Simulation summary

Task: estimate the r2SCAN result for LaNiBN in P4/nmm, no. 129.
Answer: formation energy -1.07 eV/atom

Q: What does optB86b-vdW give for a two-dimensional (2D) nanosheet of ZrS2 in R-3m, no. 166 (5L)?
A: The valence band maximum below the vacuum level is 6.49 eV.
In experiments on ZrS2 (P-3m1), the ionisation energy is 6.9 eV (single crystal, (001) face, photoemission threshold).

Task: estimate the r²SCAN+SOC result for the (11-20) AuIn2SnBi surface in P3m1, no. 156 (slab thickness = 4.5 Å) (remark: doubtful).
Answer: DOS within ~0.2 eV of E_F 0.463 states/eV per atom

Task: estimate the HSE06 result for Sn substituting for Pb (site 1 of 8) in Pb8S3Se3Te2 in Pm (1 in 16).
Answer: computed largest gap near E_F 0.763 eV and computed energy separation between the highest filled and lowest empty states 0.763 eV

Q: What does PBEsol give for the (001) surface of Ti2Ta2C3 in C2/m (15.5 Å film)?
A: The surface energy σ is 2.48 J/m^2.

Q: What does HSE06 give for the (100) surface of BaMg5Pt2 in Immm (10.8 Å film)?
A: The WF is 3.25 eV.

Task: estimate the HSE06 result for the (11-20) VTlF2 surface in R-3m, no. 166 (slab thickness = 9.8 Å).
Answer: WF 2.74 eV

Task: estimate the PBEsol result for zinc substituting for titanium in Ti2C in I41/amd, no. 141 (1 in every 16 substituted).
Answer: ΔE_sub 2.50 eV

Task: estimate the r2SCAN result for La4AgPdNi6As8 in I-42m.
Answer: average volume per atom 17.9 Å³ per atom

Q: What does r2SCAN give for the (110) surface of Cr4Al in I4/m (18.1 Å film) (remark: doubtful: it includes the strain energy of another functional's geometry)?
A: The surface energy σ is 3.69 J/m^2.

Task: estimate the PBEsol result for the (0 1 0) CdSbO2Cl surface in P21/m, no. 11 (slab thickness = 6.0 Å).
Answer: valence band maximum below the vacuum level 5.96 eV

Task: estimate the r2SCAN result for a neutral indium vacancy defect (site 1 of 5) in In5AlAs6 in C2, no. 5 (36 atoms per supercell).
Answer: average outward displacement of the defect's nearest neighbors -0.231 angstrom and maximum atomic displacement in the host lattice 0.240 angstrom